crystal & space group & system & theory & remark & result & lab value \\
\hline
PbCdSe2 & Pmmn, No. 59 & at the lattice parameters of PbZnSe2 & vdW-DF3-opt2 & doubtful: the gap is so narrow that the bands may be crossed or inverted & theoretical lowest direct bandgap 0.538 eV & - \\
MoCo7 & P-6m2 & - & AM05 & - & total magnetic moment per atom 0.9 μB/atom & - \\
Au2PSe & R-3m & - & PET-MAD-S 1.6 (machine-learned potential) & without LO-TO splitting & top zone-centre optical mode 239 cm-1 & - \\
Ta2Co3NiSi4 & C222, No. 21 & - & SevenNet-l3i5 (machine-learned potential) & - & volume per atom 13 Å3/atom & - \\
NdY2O4Cl & P4/mmm, No. 123 & - & DFT (PBEsol) & - & volume per atom 17 Å3/atom & - \\
RbCaCO3F & P-6m2, No. 187 & - & SevenNet-0 (machine-learned potential) & - & lowest zone-centre optic mode frequency (negative when imaginary) -71.30 cm-1 & - \\
AgCN & R3m & -1% biaxial strain in the (11-20) plane & TPSSh & - & theoretical VBM–CBM gap 4.2 eV & - \\
Fe5Co2Ni & Cmm2, No. 35 & ε_[100] = -2%, uniaxial & SOGGA & - & total magnetic moment per atom 2.0 μB/atom & - \\
Y3MoS6 & R-3 & - & SOGGA & not the ground state & total magnetic moment per atom 0.2 μB/atom & - \\
CsAlS2 & C2/c, No. 15 & ε_[010] = -2.25%, uniaxial & evGW0@r2SCAN & - & theoretical lowest direct bandgap 5.677 eV & - \\
MgCuSSe & R3m & - & SevenNet-0 (machine-learned potential) & - & volume per atom 22 Å3/atom & - \\
ordered Hf0.75Ti0.25S2 & R-3m, No. 166 & - & DFT-LDA & - & theoretical lowest direct bandgap 0.394 eV & - \\
MoSe2 & P-6m2, No. 187 & under 2 GPa pressure & GFN1-xTB (tight binding) & doubtful: it relaxed to a cell whose proportions differ from the given one's by over 8% & effective mass of electrons 0.97 m_e & MoSe2 (P63/mmc): electron mass 0.8 m_e (monolayer) \\
Co2IrAl4 & R-3m, No. 166 & - & DFT (PBEsol) & - & lowest zone-centre optic mode frequency (negative when imaginary) 154.0 cm-1 & - \\
ordered Ga0.2Al0.8P0.4Sb0.5As0.1 & C2, No. 5 & (001) plane strained biaxially by +2% & HSE06 hybrid DFT & - & volume per atom 25 Å3/atom & - \\
Xe & P63/mmc, No. 194 & under 3 GPa pressure & r2SCAN+D3(BJ)-ATM+SOC & - & effective mass of electrons 0.32 m_e & - \\
ordered MnAl0.5Ga0.5 & P4/mmm, No. 123 & - & DFT-LDA & doubtful: it relaxed to a cell whose proportions differ from the given one's by over 8% & volume per atom 12 Å3/atom & - \\
MoMn3B4 & Pm & - & DFT (PBEsol) & - & unit-cell edge length a 4.209 angstrom; b-axis lattice constant 2.987 angstrom; c-axis lattice parameter 5.540 angstrom; mass density 7.250 g/cm^3; mean nearest-neighbour (NN) spacing 1.992 angstrom; β (conventional cell) 90.94 degrees & - \\
Fe3C & P6322 & -2.25% biaxial strain in the (0001) plane, other dimensions held & SCAN & - & N(E) within ~0.2 eV of E_F 0.523 states/eV per atom; near-E_F spin polarization -25.41 %; highest spin magnetic moment among all atomic sites 2.239 μB & - \\
ordered Sn0.5Si1.5GeC & Cm, No. 8 & under 1.5 GPa pressure & WC & - & N(E) within ~0.2 eV of E_F 0.243 states/eV per atom & - \\
TaPd7 & Fm-3m, No. 225 & - & EAM (force field) & - & volume per atom 15 Å3/atom & - \\
ordered Sr0.5Ca0.5MgCu2 & P4/mmm, No. 123 & - & PET-OMAD-S (machine-learned potential) & - & volume per atom 19 Å3/atom & - \\
Pd6AuAg & P4/mmm, No. 123 & at the lattice parameters of Pd6AuCu & DFT (PBEsol) & - & B_0 234 GPa & - \\
Fe & Fm-3m, No. 225 & two-up, two-down spin sequence & DFT (PBEsol) & - & total magnetic moment per atom 0.0 μB/atom & Fe (α, bcc): saturation moment per atom 2.2 μB (low temperature) \\
MoPtGa & Cmmm, No. 65 & - & optB88-vdW & - & N(E) within ~0.2 eV of E_F 0.591 states/eV per atom & - \\
C18H8Se4 & P21/c, No. 14 & - & HSE06+D3 & - & effective mass of electrons 3.01 m_e & - \\
UPb & I41/amd, No. 141 & - & DFT-LDA & - & volume per atom 25 Å3/atom & volume 27.57 Å³/atom (diffraction) \\
SrPd2SnP & I4mm, No. 107 & - & DFT (PBEsol) & - & volume per atom 20 Å3/atom & - \\
ScAg5As & P4/mmm, No. 123 & - & HSE06 hybrid DFT & - & volume per atom 20 Å3/atom & - \\
bcc Ar & - & - & DFT-LDA & - & volume per atom 30 Å3/atom & - \\
TiCuPt3Al & Amm2, No. 38 & - & DFT-LDA & - & N(E) within ~0.2 eV of E_F 0.591 states/eV per atom & - \\
V6AlSn & P-3, No. 147 & - & r2SCAN meta-GGA & - & volume per atom 14 Å3/atom & - \\